| compound | symmetry | system | functional | remark | result | measured |
|---|---|---|---|---|---|---|
| tetragonal AuCs2H5 | I4mm | (001) plane strained biaxially by -1% | DFT (PBEsol) | - | cell volume per atom 22 Å^3/atom | - |
| trigonal BaZnO2 (barium zincate) | P3121 | - | DFT (PBEsol) | - | cell volume per atom 17 Å^3/atom | volume = 16.84 Å³/atom (diffraction) |
| orthorhombic Cu4Ge4Y3 | Immm | - | MACE-MPA-0 (machine-learned potential) | - | formation enthalpy -0.6 eV/atom | - |
| rhombohedral RbPbBr3 (rubidium lead tribromide) | R-3c | - | DFT (r2SCAN) | - | reciprocal of the direction-averaged inverse hole effective mass 0.284 m0 | - |
| TlGeBiI6 | P312 | - | DFT (r2SCAN) | - | cell volume per atom 45 Å^3/atom | - |
| hexagonal C2Cr4GaNi | P-6m2 | +0.75% strain applied along the [11-20] axis | DFT (r2SCAN) | - | a-axis length 2.827 Å; c-axis lattice parameter 12.21 Å; crystal density 7.050 g/cm3; average nearest-neighbor distance ⟨d_NN⟩ 2.101 Å; minimum first-shell distance around Ni 2.530 Å; first-shell Ni bond distance (max.) 2.846 Å | - |
| trigonal Ga2GeO6Zn | P-3m1 | - | rev-vdW-DF2 | - | lowest zone-center optical phonon frequency (negative if imaginary) 39.32 cm^-1 | - |
| orthorhombic GeSiV2 | Pmmm | - | DFT (r2SCAN) | - | cell volume per atom 13 Å^3/atom | - |
| orthorhombic FePt2Si | Fmmm | - | v2-sregTM | - | DOS near E_F (about ±0.2 eV) 0.430 states/eV per atom; spin polarization around the Fermi energy -27.60 %; largest atomic spin magnetic moment 2.558 Bohr magnetons | - |
| monoclinic Al2Ga2PSb3 | C2 | - | TM | - | cell volume per atom 26 Å^3/atom | - |
| CsTcF6 | R-3m | - | MACE-MPA-0 (machine-learned potential) | - | lowest zone-center optical phonon frequency (negative if imaginary) 20.20 cm^-1 | - |
| A-type Y2O3 | P-3m1 | - | LDA+SOC | - | bulk modulus B_0 163 GPa | Y2O3 (Ia-3): bulk modulus = 146 GPa (powder, equation of state) |
| tetragonal CuGaPdPt | P4mm | - | r²SCAN+SOC | - | formation enthalpy -0.4 eV/atom | - |
| trigonal Bi2CaO6 | P-31m | - | DFT (PBEsol) | - | bulk modulus B_0 87 GPa | - |
| CaBe2Ge2-type Ir2Si2Y | - | +1.2% strain applied along the [001] axis | DFT (PBEsol) | - | DOS near E_F (about ±0.2 eV) 0.517 states/eV per atom; strain energy E_s 1.247 meV per atom; tension-positive uniaxial stress 2.146 GPa | - |
| orthorhombic AgLi2Sr | Cmcm | - | DFT (PBEsol) | - | G_Hill 10.89 GPa; Young's modulus (Voigt–Reuss–Hill average) 28.07 GPa; Voigt-Reuss-Hill Poisson ratio ν_VRH 0.288; longitudinal wave velocity of the polycrystalline aggregate 3.264 km s⁻¹; transverse elastic wave velocity in the polycrystal 1.781 km s⁻¹; elastic Debye temperature θ_D 201.4 K | - |
| BaCr2GaO8 | P-3 | no spin | DFT (PBEsol) | - | cell volume per atom 14 Å^3/atom | - |
| orthorhombic Pb3SeTe2 | Cmmm | at 2 GPa | hybrid DFT (HSE06) | - | DOS near E_F (about ±0.2 eV) 0.281 states/eV per atom | - |
| tetragonal BrLu3O4 | P4/mmm | - | DFT (r2SCAN) | - | effective mass of electrons 0.37 m0 | - |
| tetragonal Co2CuGaTe4 | I-42m | - | MACE-MPA-0 (machine-learned potential) | not the ground state | formation enthalpy -0.1 eV/atom | - |
| Li2CdSiTe4 | I-42m | - | PET-MAD-S 1.6 (machine-learned potential) | without LO-TO splitting | highest optical phonon frequency at Γ 375 cm^-1 | - |
| orthorhombic Hg3Se2Te3Zn2 | Imm2 | - | PET-OMat-S (machine-learned potential) | without LO-TO splitting | highest optical phonon frequency at Γ 182 cm^-1 | - |
| Rh5PtNi4 | P3m1 | -3.6% uniaxial strain along [0001] | DFT (PBEsol) | doubtful | a-axis length 2.675 Å; c-axis lattice parameter 20.19 Å; crystal density 12.53 g/cm3; average nearest-neighbor distance ⟨d_NN⟩ 2.481 Å; minimum first-shell distance around Pt 2.675 Å; first-shell Pt bond distance (max.) 2.724 Å | - |
| MgTiBr6 | R-3 | - | hybrid DFT (HSE06) | - | lowest zone-center optical phonon frequency (negative if imaginary) 61.70 cm^-1 | - |